PET-OMat-S (machine-learned potential) predicts that CaLaY₂Te₄ (Cmmm) has a mean atomic volume of 31.1 Å³ per atom. r2SCAN meta-GGA predicts that HfCoNiSi₂ (Cccm) has a mean atomic volume of 13.2 Å³ per atom. MACE-MPA-0 (machine-learned potential) predicts that NaSrHfBiO₆ (F4̄3m) has a mean atomic volume of 14.4 Å³ per atom. As measured, ZnSiO3 (C2/c) has a volume of 11.05 Å³/atom (diffraction). DFT (PBEsol) gives ZnSiO₃ (R3c) a mean atomic volume of 8.4 Å³ per atom. DFT-LDA gives KNa3I4 (Cmmm) a mean atomic volume of 33.0 Å³ per atom. DFT (PBEsol) predicts that NiRh₂Ge₃ (P3̄m1) has a mean atomic volume of 13.6 Å³ per atom. r²SCAN+D3(BJ)-ATM gives Sc₂InS (R3̄m) a mean atomic volume of 20.6 Å³ per atom. r2SCAN meta-GGA gives RuAgF6 (P-31c) (at 10 GPa) a mean atomic volume of 11.8 Å³ per atom. r2SCAN meta-GGA predicts that Ta₂WMo₆ (C2/m) (uniaxial strain ε = +2% along [001]) has a mean atomic volume of 16.2 Å³ per atom. MACE-MPA-0 (machine-learned potential) predicts that YBa₂Ag₃O₆ (P4/mmm) has a mean atomic volume of 17.9 Å³ per atom. DFT (PBEsol) gives FeGe2 (I4/mcm) (+0.75% uniaxial strain along [001]) a mean atomic volume of 13.8 Å³ per atom. Experiment gives unstrained BaYb2NiO5 (Immm) a volume of 13.11 Å³/atom (diffraction). r2SCAN meta-GGA predicts that BaYb₂NiO₅ (Immm) (uniaxial strain ε = +1.5% along [001]) has a mean atomic volume of 13.2 Å³ per atom. SCAN+rVV10 predicts that MnPdSeS3 (Cm) (+1.6% uniaxial strain along [010]) has a mean atomic volume of 19.2 Å³ per atom. r2SCAN meta-GGA predicts that ordered ZrAuAl₁.₅Ga₀.₅ (Fmmm) has a mean atomic volume of 17.4 Å³ per atom. MACE-MPA-0 (machine-learned potential) predicts that Sc₅AsO₄ (Immm) has a mean atomic volume of 13.1 Å³ per atom. r2SCAN meta-GGA predicts that PbGe₃ (P4̄m2) ((110) in-plane biaxial strain of -1%) has a mean atomic volume of 26.8 Å³ per atom.